Calculated properties

HSE06 gives Ti3Ga2 [P4/mbm] a V/N of 16.2 A^3/atom.
HSE06+D3 predicts that C$_{6}$H$_{4}$F$_{4}$Br$_{2}$Bi$_{2}$ [P-1, #2] has a density of 3.584 g/cm3, an average nearest-neighbor distance of 1.385 Å, a lattice parameter a of 6.260 Å, a b-axis lattice constant of 7.009 Å, a unit-cell edge length c of 9.068 Å and an average distance from the Bi site to its 2 nearest neighbors of 2.151 Å.
HSE06 gives Ga$_{3}$B$_{3}$As$_{4}$Sb$_{2}$ [P3m1, #156] a theoretical lowest direct bandgap of 0.600 eV.
PET-MAD-S 1.6+D3(BJ) (machine-learned potential) predicts that CO$_{2}$ [P4$_{2}$/mnm, #136] has a compression modulus of 10 GPa. When CO2 (Pa-3) is measured, the bulk modulus is 8 GPa (from measured speeds of sound).
r2SCAN predicts that MgHgZnS$_{3}$ [Imm2, #44] has a reciprocal of the direction-averaged inverse hole effective mass of 0.470 m_e.
PBEsol predicts that AuPd4Sb [R-3m] (remark: without LO-TO splitting) has a highest-frequency Γ mode without LO–TO splitting of 220 1/cm.
PBEsol predicts that Ni6Ga2Zn [C2/m] (remark: without LO-TO splitting) has a highest-frequency Γ mode without LO–TO splitting of 263 1/cm.
HSE06 predicts that MgSc$_{2}$Ru [P4/mmm, #123] has a second-order elastic constant C$_{13}$ of 49.08 GPa, a second-order elastic constant C$_{33}$ of 72.16 GPa, a second-order elastic constant C$_{44}$ of 60.67 GPa, a ν$_{VRH}$ of 0.239, an isotropic aggregate V$_{P}$ of 5.535 km s⁻¹ and a polycrystalline shear wave velocity of 3.243 km s⁻¹.